First-principles data

* TiZrNTe2, sheet, +0.75% biaxial strain in its plane: PBEsol density of states within about 0.2 eV of the Fermi energy 0.377 states/eV per atom, total energy per atom referenced to zero strain 1.507 meV atom⁻¹, avg. in-plane σ$_{2D}$ (tension > 0) 1.721 N/m
* Zr$_3$HfC$_4$ [C2/m], (010) plane strained biaxially by +3%, remaining dimensions unchanged: PBEsol density of states within about 0.2 eV of the Fermi energy 0.155 states/eV per atom
* hcp elemental thallium: revPBE+D3(BJ) density of states within about 0.2 eV of the Fermi energy 0.437 states/eV per atom, Fermi-surface average of v$_F$ 11.01 10⁵ m/s, VRH shear modulus G 7.46 GPa, VRH Young's modulus 20.74 GPa, c$_{11}$ 35.80 GPa, c$_{12}$ 28.14 GPa; vs lab value: shear modulus = 2.75 GPa (hcp), Young's modulus = 7.85 GPa (hcp), C11 = 41.9 GPa (α-Tl, hcp), C12 = 35.4 GPa (single crystal, 300 K, ultrasonic pulse-echo)
* TaTi$_3$Si$_2$Ge$_2$ [Pmmm]: TPSS density of states within about 0.2 eV of the Fermi energy 0.596 states/eV per atom
* NbSiCSn [P3m1]: r2SCAN density of states within about 0.2 eV of the Fermi energy 0.683 states/eV per atom
* cubic LaFeO3 [Pm-3m], at 2.5 GPa: r2SCAN density of states within about 0.2 eV of the Fermi energy 0.312 states/eV per atom, spin polarisation near the Fermi level -38.13 %
* TaMoS$_4$ [P$\bar{6}$m2], constrained to the MoReS$_4$ lattice: r2SCAN density of states within about 0.2 eV of the Fermi energy 0.369 states/eV per atom
* NbTiCa$_2$O$_6$ [P4/mmm]: LDA (remark: doubtful) density of states within about 0.2 eV of the Fermi energy 0.194 states/eV per atom